Calculated properties

PET-MAD-S 1.6+D3(BJ) (machine-learned potential) predicts that Ga6PAs3Sb2 (Pmm2, #25) has an E_f of -0.35 eV atom⁻¹.
Experiment gives LiAg2Al (Fm-3m) a volume of 15.74 Å³/atom (diffraction). DFT (r2SCAN) predicts that LiAg2Al (P4/mmm, #123) (ordering with P4/mmm symmetry, 67% of pairs unlike) has an average volume per atom of 15.5 Å3/atom.
DFT-PBEsol predicts that ordered Hf0.5Zr0.5O2 (I41/a, #88) has a ΔE (vs. R-3m phase) of -21.45 meV/atom.
MACE-MPA-0 (machine-learned potential) predicts that InAlAsP (P3m1) has an average volume per atom of 24.9 Å3/atom.
PBE+D3(BJ) predicts that Sc2AlB3N6 (P-6, #174) has a harmonic average of the effective mass of holes over crystal directions of 1.489 mₑ.
As measured, unstrained Pd0.5Co0.5 (alloy) has a band gap of 0 eV (metallic, no gap). vdW-DF-cx gives CoPd (C2/m, #12) (+1% isotropic strain within the (100) plane) a calculated bandgap of 0.00 eV.
rev-vdW-DF2 gives ordered W0.75Mo0.25Te2 (Pmm2, #25) (+3% isotropic strain within the (010) plane) an average volume per atom of 26.6 Å3/atom.
PET-OMAD-S (machine-learned potential) predicts that TaMoC2 (R-3m, #166) has an average volume per atom of 10.6 Å3/atom.